DFT results

DFT-PBEsol run on orthorhombic CaPbHf₂O₆ [Imm2, No. 44], +1% biaxial strain in the (100) plane finished: frequency of the lowest Γ-point optical mode (negative values denote imaginary frequencies) = -43.45 cm⁻¹, average high-frequency dielectric constant = 5.438, n_∞ (orientational average) = 2.332
DFT-PBEsol run on cubic AlTaO₄ (aluminum tantalate) [F4̄3m, No. 216] finished: frequency of the lowest Γ-point optical mode (negative values denote imaginary frequencies) = 54.40 cm⁻¹, average high-frequency dielectric constant = 2.229, n_∞ (orientational average) = 1.493, optical birefringence (extraordinary minus ordinary) = 0.000
MACE-MPA-0+D3(BJ) (machine-learned potential) run on orthorhombic antimony triselenide, +2% uniaxial strain along [001] finished: frequency of the lowest Γ-point optical mode (negative values denote imaginary frequencies) = 19.04 cm⁻¹
DFT-PBEsol run on rhombohedral GaAlN₂ [R3m, No. 160] finished: frequency of the lowest Γ-point optical mode (negative values denote imaginary frequencies) = 112.9 cm⁻¹, average high-frequency dielectric constant = 5.225, n_∞ (orientational average) = 2.286, optical birefringence (extraordinary minus ordinary) = -0.008; vs expt.: Al0.5Ga0.5N (alloy, P63mc): electronic permittivity = 4.4 (film, in the basal plane, infrared ellipsometry)